[DFT-r2SCAN] CaNi2Zn3 (space group P6/mmm, No. 191): magnetic moment = 0.00 Bohr magnetons per atom
[DFT-r2SCAN] half-Heusler YNiSb, (1 0 0) slab, treated as non-magnetic: work function φ = 3.35 eV
[DFT-r2SCAN] Li2CdO2 (space group P-3m1, No. 164): elastic shear modulus = 56 GPa, tensile modulus = 143 GPa
[DFT-r2SCAN] SrReO4 (space group P2_1/c, No. 14): ρ = 6.49 g/cm3, cohesion energy = 5.80 eV atom⁻¹
[DFT-r2SCAN] NiAs-type PtSn: E_form = -0.61 eV atom⁻¹; vs lab value: formation enthalpy = -117 kJ/mol (NiAs type, 298 K)
[DFT-r2SCAN] Ca3Al2O6 (space group I4/mmm, No. 139): mean atomic volume = 11.5 Å3/atom; vs lab value: Ca3Al2O6 (Pm-3m): volume = 13.43 Å³/atom (diffraction)
[r²SCAN+rVV10] AgCdInS3 (space group Cm, No. 8): mean atomic volume = 24.5 Å3/atom
[DFT-HSE06] Ca4N2S (space group Pnma): calculated smallest valence-to-conduction band separation at the same k-point = 3.01 eV
[DFT-r2SCAN] half-Heusler TiNiSn: bulk modulus B = 137 GPa; vs lab value: bulk modulus = 124.9 GPa
[DFT-HSE06] LiSrN (space group P4_2/mmc, No. 131): calculated band gap = 1.14 eV
[DFT-r2SCAN] ZnAl4As4Se (space group R3m, No. 160): magnetic moment = 0.00 Bohr magnetons per atom
[DFT-r2SCAN] MgCdGe2P4 (space group I-4, No. 82): mean atomic volume = 22.2 Å3/atom
[diffusion Monte Carlo on cohesion (with LDA's fixed nodes)] ScI2Br (space group C2/m, No. 12): atomisation energy per atom calculated with diffusion QMC = 3.55 eV atom⁻¹
[DFT-r2SCAN] Fe2InO4 (space group C2/m): ρ = 5.85 g/cm3, E_compound − E_competing phases = 42 meV/atom, cohesion energy = 4.94 eV atom⁻¹
[r²SCAN+U] karrooite (MgTi2O5) (space group Cmcm): ρ = 3.64 g/cm3, E_compound − E_competing phases = -1 meV/atom; vs lab value: density = 3.58 g/cm³
[G0W0 with the Bethe-Salpeter equation (from r²SCAN)] C18H5BO2NSClF10 (space group P-1, No. 2): calculated optical bandgap at the G0W0/BSE level = 4.21 eV, lowest G₀W₀-BSE excitation energy at Q = 0 = 4.21 eV, calculated binding energy of the exciton associated with the optical gap = 2.06 eV, S_1 exciton binding energy on the G₀W₀ band structure = 2.06 eV
[DFT-r2SCAN] AlV2O4 (space group Fd-3m), bands: r2scan: bandwidth W of the frontier d states = 2.96 eV, dominant hopping parameter t for the frontier d bands = 0.472 eV, frontier d-level spread = 0.26 eV
[DFT-r2SCAN] Sc2GeTe4 (space group C2/m, No. 12): bulk modulus B = 41 GPa
[DFT-r2SCAN] Mn2Fe5Al (space group I4/mmm): bulk modulus B = 143 GPa
[r²SCAN+rVV10] MgBe2Se3 (space group Cc, No. 9): elastic shear modulus = 35 GPa, tensile modulus = 91 GPa
[DFT-r2SCAN] TaSb2 (space group C2/m): magnetic moment = 0.00 Bohr magnetons per atom
[PBEsol+DMFT at 600 K with a fixed double counting] Ti6Pd7Al16 (space group Fm-3m, No. 225): magnetic-ion contribution to the states at the poorer edge of the DMFT gap (0 if there is no gap or a wide band sets it) = 0.00 %
[DFT-r2SCAN] MnGa2 (space group P4/mmm, No. 123): elastic shear modulus = 63 GPa, tensile modulus = 151 GPa
[DFT-r2SCAN] ZnIn2SnO6 (space group R3, No. 146): magnetic moment = 0.00 Bohr magnetons per atom
[PBEsol+DMFT at 600 K, paramagnetic] Cu5MgO8 (space group I-4m2, No. 119): largest single-axis instantaneous local moment from dynamical mean-field theory = 1.70 μ_B, DMFT long-time local moment along one axis in the paramagnetic state, maximum over sites = 1.61 μ_B
[DFT-r2SCAN] MnGaB (space group Cmcm), (010) surface: work function φ = 4.36 eV
[a photovoltaic cell's simulation (drift-diffusion, with HSE06's gap and AMSET on r²SCAN's bands)] orthorhombic YF3 (space group Pnma, No. 62): monochromatic cell efficiency η at 638 nm = 0.00 %
[GW (G0W0@r²SCAN)] Ag2CdSiS4 (space group Pmn2_1, No. 31): calculated band gap = 2.38 eV; vs lab value: band gap = 2.56 eV (powder, diffuse reflectance)
[r²SCAN+rVV10] NaC2H3N4·2H2O (space group P-1, No. 2): magnetic moment = 0.00 Bohr magnetons per atom
[DFT-PBEsol] Nb2Cr2C3 (space group C2/m, No. 12): magnetic moment = 0.00 Bohr magnetons per atom
[DFT-r2SCAN] MnNiAs (space group Pnma, No. 62): magnetic moment = 1.33 Bohr magnetons per atom
[DFT-r2SCAN] Ag2ZnSnS4 (space group I-42m, No. 121): mean atomic volume = 22.9 Å3/atom